{"compound": "SnSr₂O₄", "space_group": "P4₂/ncm, #138", "system": "rhenium replacing tin, 1 in 4", "method": "HSE06 hybrid DFT", "remark": "doubtful", "calculated largest Eg near the Fermi energy [eV]": 2.307, "observed": "undoped SnSr2O4 (Cmce): optical gap = 4.6 eV (roughly, at an unstated temperature, by optical absorption)"}
{"compound": "AgAlTe2", "space_group": "I-42d", "system": "Zr substituting for Al, 1 in 10", "method": "HSE06 hybrid DFT", "calculated largest Eg near the Fermi energy [eV]": 1.251, "calculated E_gap (HOMO-LUMO) [eV]": 1.251, "total spin magnetic moment of the cell [μ_B]": 1, "largest on-site spin moment [μ_B]": 0.671, "observed": "undoped AgAlTe2 (chalcopyrite, I-42d): band gap = 2.27 eV (300 K)"}